Calculated properties

We ran r2SCAN+rVV10 on tetragonal MgMn₂Bi₂ (P4₂/nnm) and found that its maximum local magnetic moment is 4.30 μ_B, its net magnetization is 0.00 T, its magnitude of the spin polarisation P at the Fermi energy is 0.0 % and its E(lowest non-FM order) − E(FM) is -157 meV per magnetic atom.
We ran the learned potential PET-OMATPES, at its own relaxed structure and not DFT's on triclinic Sr₄Co₃O₉ (P1) and found that its mean atomic volume of the MLFF-optimized structure is 12.76 Å3/atom, its E_f (MLIP energies, MLIP-relaxed geometries) is -2.188 eV per atom and its MLIP energy above competing phases (MLIP-relaxed structures) is -3 meV atom⁻¹.
We ran HSE06 on LuInIr2S6 (R3) and found that its calculated lowest direct bandgap is 1.92 eV.
When tetragonal Bi₂TiO₅ (I4mm) is calculated with r2SCAN+rVV10, the ΔE_f is -1.98 eV per atom.
When Cs2Sr2BiAs (P4mm) is calculated with HSE06, the calculated E_gap is 1.53 eV.
We ran r2SCAN+rVV10 on Zr2IBr3 (P21/m) and found that its ΔE_f is -1.38 eV per atom.
We ran HSEsol on tetragonal NaAuTe₂ (P4/mbm) and found that its atomic volume is 29.5 Å3/atom.
When orthorhombic Rb₂SiAs₂ (Ibam) is calculated with HSE06, the calculated lowest direct bandgap is 2.19 eV.
We ran r2SCAN on Ta5W5Ge2C8 (R3m) and found that its net magnetic moment μ is 0.00 μB per atom.
We ran r2SCAN+U on Fe5(PO4)3(OH) (P21) and found that its atomic volume is 10.4 Å3/atom.
When orthorhombic TaRe₂B (Cmcm) is calculated with PBE, the calculated E_gap is 0.00 eV.
When CuBr (P63/mmc) is calculated with r2SCAN+D4, the atomic volume is 19.0 Å3/atom. In experiments on CuBr (F-43m), the volume is 23.03 Å³/atom (diffraction).
We ran r2SCAN on monoclinic Cu₂SiSe₃ (Cc) and found that its atomic volume is 20.7 Å3/atom.
We ran HSE06 on rhombohedral PbSe (R-3) and found that its calculated lowest direct bandgap is 1.75 eV. In the lab, PbSe (rocksalt, Fm-3m) shows a smallest direct gap of 0.29 eV (300 K, direct).
We ran r2SCAN+U+rVV10 on RbMnO2 (P21/c) and found that its atomic volume is 13.6 Å3/atom.
When MgAl4C4 (R-3m) is calculated with HSE06, the atomic volume is 11.0 Å3/atom.